Simulation summary

We ran DFT-PBEsol on NbMnSi2 in P21, no. 4 and found that its calculated band gap is 0.00 eV. When a (11-20) slab of PbTaSe2 in P-6m2, no. 187 (film 5.2 angstroms in thickness) is calculated with DFT-PBEsol, the calculated band gap is 0.00 eV. Experiment gives bulk PbTaSe2 (P-6m2) a band gap of 0 eV (a metal, no gap). We ran r2SCAN+D3(BJ) on Sn2SSe3 in P21/m, no. 11 and found that its calculated band gap is 0.98 eV. When a (11-20) slab of Cd2SeTe in P3m1, no. 156 (film 6.7 angstroms in thickness) is calculated with GLLB-SC, the calculated band gap is 3.08 eV. When ZrTiBa2O6 in P4/mmm, no. 123 is calculated with DFT-PBEsol, the calculated band gap is 1.83 eV. When ZrTiBa2O6 (alloy, Pm-3m) is measured, the band gap is 3.3 eV (diffuse reflectance). When the (11-20) surface of B2AlP2As in P3m1 (7.0 Å film) is calculated with DFT-PBEsol, the calculated band gap is 0.71 eV. We ran MS2 on InAl2GaZn2O8 in C2/m, no. 12 and found that its calculated band gap is 2.45 eV. We ran DFT-PBE on an isolated sheet of SnPbSe2Te in R3m, no. 160 (1L) and found that its calculated band gap is 0.00 eV. We ran PBE+U on MgZnO2 in Cmmm and found that its calculated band gap is 2.43 eV. As measured, Mg0.5Zn0.5O (alloy) has a band gap of 4.5 eV (film). We ran HSE06@PBE on Zn6Cd2SeS5Te2 in Cmm2, no. 35 and found that its calculated band gap is 1.67 eV. We ran HSE06@PBE on LiGeNO in Pca21, no. 29 and found that its calculated band gap is 5.02 eV. We ran DFT-r2SCAN on a (100) slab of GaIn3Te4 in I-42m, no. 121 (film 8.3 angstroms in thickness) and found that its calculated band gap is 0.75 eV. We ran DFT-r2SCAN on a (10-10) slab of CdZn2Hg3S3Se3 in P31m, no. 157 (film 18.5 angstroms in thickness) and found that its calculated band gap is 1.03 eV. When a sheet of Ta2NiSe5 in Cmcm (1 layer) is calculated with vdW-DF, the calculated band gap is 0.00 eV. When a slab cut parallel to the (010) plane of LaBO3 (thickness ~8 Å, S replacing the outermost O atoms) is calculated with DFT-r2SCAN, the calculated band gap is 2.30 eV. We ran DFT-PBE on SnInMg2 in Cmmm, no. 65 and found that its calculated band gap is 0.00 eV.